Task: estimate the vdW-DF2 result for La₆MnZnN₂ (lanthanum manganese zinc nitride) (space group #139) (-2.4% biaxial strain in the (110) plane).
Answer: magnetic moment per atom 0.3 μB per atom

Q: What does SCAN+rVV10 give for Fe₂Si (iron silicide) (space group #164) (+2.25% shear strain between [0001] and [11-20]) (remark: doubtful)?
A: The magnetic moment per atom is 0.7 μB per atom.

As measured, GdFe2 (Fd-3m) has a saturation moment per atom of 1.18 μB (C15 Laves phase).
Q: What does PBEsol+SOC give for GdFe₂ intermetallic (space group #227) (remark: not the ground state)?
A: The magnetic moment per atom is 3.3 μB per atom.

Task: estimate the WC result for VRu₂Si (vanadium ruthenium silicide) (space group #225) (at 2.5 GPa) (remark: not the ground state).
Answer: magnetic moment per atom 0.2 μB per atom

Q: What does WC give for L12 CrNi₃ (+2% uniaxial strain along [001])?
A: The magnetic moment per atom is 0.5 μB per atom.

Task: estimate the r²SCAN result for TiAlH₆ (titanium aluminum hydride) (space group #148) (on the lattice of CrAlH6).
Answer: magnetic moment per atom 0.1 μB per atom

Task: estimate the AM05 result for FeIr₃ intermetallic (space group #123) (+2.4% biaxial strain in the (110) plane).
Answer: magnetic moment per atom 0.0 μB per atom

Q: What does HSE give for LiRuF₆ (lithium ruthenium fluoride) (space group #149)?
A: The magnetic moment per atom is 0.4 μB per atom.

Task: estimate the r²SCAN+SOC result for TiFe₄Pd intermetallic (space group #216) (remark: doubtful).
Answer: magnetic moment per atom 1.6 μB per atom

Task: estimate the HSE result for CuSiSO₂ (space group #26) (at 4 GPa) (remark: doubtful).
Answer: magnetic moment per atom 0.2 μB per atom

Task: estimate the r²SCAN+D3(BJ) result for MgMnSi (space group P4/nmm) (remark: not the ground state).
Answer: magnetic moment per atom 0.8 μB per atom

Measurements on unstrained FeCo2Ge (Fm-3m) find a saturation moment per atom of 1.498 μB (polycrystal, saturation magnetization).
Q: What does LDA give for Heusler FeCo2Ge (space group Fm-3m) (-0.8% uniaxial strain along [111])?
A: The magnetic moment per atom is 1.3 μB per atom.

Q: What does PBEsol+SOC give for Fe₂CoZn intermetallic (space group #99)?
A: The magnetic moment per atom is 1.6 μB per atom.

Task: estimate the HSE result for Fe₂Co₃Ge (iron cobalt germanide) (space group #164).
Answer: magnetic moment per atom 1.8 μB per atom

Task: estimate the HSE result for VSn2Se4Te2 (space group C2/m) (remark: not the ground state).
Answer: magnetic moment per atom 0.2 μB per atom

Q: What does HSE give for Fe₂Ga intermetallic (space group #140)?
A: The magnetic moment per atom is 1.9 μB per atom.

Task: estimate the GGA-PBEsol result for GeCu₂O₄ (space group #70) (+1% biaxial strain in the (110) plane) (remark: doubtful: it relaxed to a cell whose proportions differ from the given one's by over 8%).
Answer: magnetic moment per atom 0.0 μB per atom

Task: estimate the revPBE0 result for CuNiGe₃O₈ (space group #8).
Answer: magnetic moment per atom 0.2 μB per atom

Task: estimate the r²SCAN result for CoAg₂SnSe₄ (cobalt silver tin selenide) (space group #82) (remark: not the ground state).
Answer: magnetic moment per atom 0.4 μB per atom

Q: What does OFR2 give for PtNi₅ intermetallic (space group #187)?
A: The magnetic moment per atom is 0.6 μB per atom.

Task: estimate the LDA+U result for SrCrF₆ (strontium chromium fluoride) (space group #148).
Answer: magnetic moment per atom 0.2 μB per atom

Q: What does LDA (VWN) give for Zr3Ir6FeCo2 (space group C2/m) (remark: not the ground state)?
A: The magnetic moment per atom is 0.2 μB per atom.

Task: estimate the WC result for RuAg₃ intermetallic (space group #187) (on the lattice of RuRh3) (remark: doubtful).
Answer: magnetic moment per atom 0.1 μB per atom

Task: estimate the MGGAC result for Co₃Si (cobalt silicide) (space group #221) (+1.5% biaxial strain in the (111) plane).
Answer: magnetic moment per atom 0.9 μB per atom